Q: What does vdW-DF-cx give for beta-silicon nitride in P6₃/m, #176 (input structure in space group P63/m)?
A: The mean atomic volume is 10.6 Å³/atom.
When it is measured, the volume is 10.42 Å³/atom (diffraction).

Q: What does AM05 give for Sc₃Ge₂Cl in P3̄m1, #164?
A: The mean atomic volume is 20.5 Å³/atom.

Task: estimate the PBEsol result for VCaPbO₄ in I4mm, #107.
Answer: mean atomic volume 12.5 Å³/atom

Q: What does PBE+D3(BJ) give for montroydite (mercury(II) oxide) in Pnma, #62?
A: The mean atomic volume is 17.2 Å³/atom.
Measurements on it find a volume of 16.07 Å³/atom (diffraction).

Task: estimate the PET-MAD-S 1.6 (machine-learned potential) result for WHfO₅ in Pmn2₁, #31 (biaxially strained by -1% in the (010) plane).
Answer: mean atomic volume 14.0 Å³/atom

Task: estimate the WC result for B1 niobium monocarbide.
Answer: mean atomic volume 11.1 Å³/atom
As measured, NbC (Fm-3m) has a volume of 11.16 Å³/atom (diffraction).

Task: estimate the rSCAN result for copper.
Answer: mean atomic volume 11.5 Å³/atom
When Cu (Fm-3m) is measured, the volume is 11.81 Å³/atom (diffraction).

Task: estimate the r2SCAN+D3(BJ) result for As in Pm-3m.
Answer: mean atomic volume 19.4 Å³/atom
In experiments on As (R-3m), the volume is 21.52 Å³/atom (299 K, diffraction).

Q: What does PBEsol give for AgCuAuSn in F-43m?
A: The mean atomic volume is 17.1 Å³/atom.

Task: estimate the PBEsol result for fluorite CdF2 in Fm-3m.
Answer: mean atomic volume 13.2 Å³/atom
Experimentally, CdF2 (Fm-3m) has a volume of 13.03 Å³/atom (diffraction).

Q: What does PBE give for Pt₂Co₉La in P4/mbm, #127?
A: The mean atomic volume is 13.5 Å³/atom.

Q: What does PET-OMat-S (machine-learned potential) give for MgAl2ZrO6 in R32 (at 4.5 GPa)?
A: The mean atomic volume is 9.5 Å³/atom.

Task: estimate the PET-OMat-S (machine-learned potential) result for CuAsS₂ in P4̄m2, #115.
Answer: mean atomic volume 20.3 Å³/atom

Task: estimate the PBE result for Mg3Au in P63/mmc (-1.6% biaxial strain in the (0001) plane).
Answer: mean atomic volume 20.0 Å³/atom
Experiment gives unstrained Mg3Au (P63/mmc) a volume of 19.72 Å³/atom (diffraction).

Q: What does PET-OMAD-S (machine-learned potential) give for GaCu₇ in P2/m, #10?
A: The mean atomic volume is 11.7 Å³/atom.

Task: estimate the PET-OMAD-S+D3(BJ) (machine-learned potential) result for Hf₃Si₃N₈ in P6̄, #174.
Answer: mean atomic volume 13.1 Å³/atom

Q: What does PBE+D3(BJ) give for ReSSe in P3̄m1, #164?
A: The mean atomic volume is 17.8 Å³/atom.

Q: What does PBEsol give for TiZrHf₂O₈ in Cm, #8 (biaxially strained by -1% in the (010) plane)?
A: The mean atomic volume is 13.1 Å³/atom.

Q: What does rev-vdW-DF2 give for Al₂CuRu in P4/mmm, #123?
A: The mean atomic volume is 13.4 Å³/atom.

Q: What does r2SCAN give for In₃Te₂S in I4/mmm, #139 (under 1.5 GPa pressure)?
A: The mean atomic volume is 27.1 Å³/atom.

Task: estimate the PET-MAD-S 1.6 (machine-learned potential) result for inverse perovskite InSc₃N (biaxially strained by -1.5% in the (001) plane).
Answer: mean atomic volume 17.3 Å³/atom
Experiment gives unstrained InSc3N (Pm-3m) a volume of 17.60 Å³/atom (diffraction).

Task: estimate the PET-OMAD-S (machine-learned potential) result for ZrSi₆C₅Ge₂ in R3m, #160.
Answer: mean atomic volume 13.7 Å³/atom

Task: estimate the PBE result for pyrochlore lead pyrotantalate.
Answer: mean atomic volume 14.4 Å³/atom

Task: estimate the PBE result for V₂TaCN₂ in P3m1, #156.
Answer: mean atomic volume 9.7 Å³/atom

Task: estimate the LAK result for WGeSi in Cmcm (-1% biaxial strain in the (010) plane).
Answer: mean atomic volume 14.2 Å³/atom

Q: What does MACE-MPA-0 (machine-learned potential) give for Pt₆MgCaO₈ in Pm3̄, #200?
A: The mean atomic volume is 12.3 Å³/atom.

Q: What does optB88-vdW give for 3R graphite (carbon) (input structure in space group C2/m)?
A: The mean atomic volume is 8.8 Å³/atom.
In experiments on it, the volume is 8.74 Å³/atom (diffraction).

Q: What does PBE+U give for V₂LiO₂F₃ in Cc, #9?
A: The mean atomic volume is 11.4 Å³/atom.

Task: estimate the r2SCAN+D3(BJ) result for AlB3N4 in Imm2.
Answer: mean atomic volume 10.1 Å³/atom

Task: estimate the PBE result for Sn₄Ge₃C in P4̄3m, #215.
Answer: mean atomic volume 26.1 Å³/atom

Q: What does SevenNet-l3i5 (machine-learned potential) give for spinel MnSc₂Se₄ (-4.5% uniaxial deformation along [001])?
A: The mean atomic volume is 24.5 Å³/atom.

Q: What does SevenNet-0 (machine-learned potential) give for CoIr₂PtSi₄ in Pm, #6?
A: The mean atomic volume is 13.9 Å³/atom.